Computed values

InB2N3 in No. 36 by PET-OMAD-S (machine-learned potential) (remark: without LO-TO splitting) → highest phonon wavenumber at q = 0 (without LO–TO splitting) 1032 cm-1
NaAlSi in No. 129, +1% biaxial strain in the (110) plane by DFT (PBE) → out-of-plane strain ε⊥ for the (110) orientation -0.720 %
TiTaNb2Co8 in No. 156 by SevenNet-0 (machine-learned potential) → ΔEf -0.24 eV per atom
GaAlN2 in No. 156, -2% biaxial strain in the (0001) plane by DFT (PBE) → static dielectric constant ε0 9.4
HfS3 in No. 11, -3% uniaxial strain along [001] by PBE+D3(BJ) → lattice parameter along the a axis 5.061 Å, lattice constant b 3.587 Å, c 8.609 Å, theoretical density 5.873 g cm⁻³, ⟨dNN⟩ 2.329 Å, d_min(Hf–first shell) 2.571 Å [experiment: HfS3 (monoclinic ZrSe3-type, P21/m): a = 5.114, b = 3.608, c = 8.974 Å (powder XRD, on the paper's own axes); unstrained HfS3 (P21/m): density 5.7 g/cm³]
WN in No. 189 by DFT (PBEsol) → near-Fermi-level density of states (DOS, window half-width ≈ 0.2 eV) 0.816 states/eV per atom
K2BrI in P4/mmm, +4.5% shear strain between [100] and [001] by DFT (PBE) → frequency of the lowest Γ-point optical mode (negative values denote imaginary frequencies) 25.44 cm-1, ε∞ (isotropic average) 3.025
Zr3Si5C8 in No. 81, +0.5% biaxial strain in the (100) plane by DFT-LDA → energy difference ΔE with respect to the unstrained lattice 0.366 meV/atom, average in-plane normal stress (+ tensile, − compressive) 1.139 GPa
W3S4Se2, two-dimensional (2D) nanosheet by SCAN → orientationally averaged effective hole mass (harmonic average) 0.408 m_e
YGa2N3 in No. 71 by DFT (PBEsol) → CBM effective mass 0.12 m_e
CdSe in F-43m, on the lattice of CdS by AM05 → calculated bandgap energy 0.83 eV [experiment: unstrained CdSe (zincblende, F-43m): band gap 1.7 eV (300 K)]
Sn5S2Se2Te in Imm2 by DFT (PBEsol) → calculated bandgap energy 0.00 eV
InGaS2 in P-6m2 by r²SCAN+rVV10 → calculated Eg^dir 1.439 eV
Ga8Se7S in No. 156, +1% biaxial strain in the (0001) plane by PBE+D3(BJ) → energy difference ΔE with respect to the unstrained lattice 1.458 meV/atom, average in-plane normal stress (+ tensile, − compressive) 1.076 GPa
defect chalcopyrite HgGa2S4 by r²SCAN+rVV10 → ΔEf -0.72 eV per atom
Hf4AgCu in C2/m by DFT (PBEsol) → volume 19.0 Å³ per atom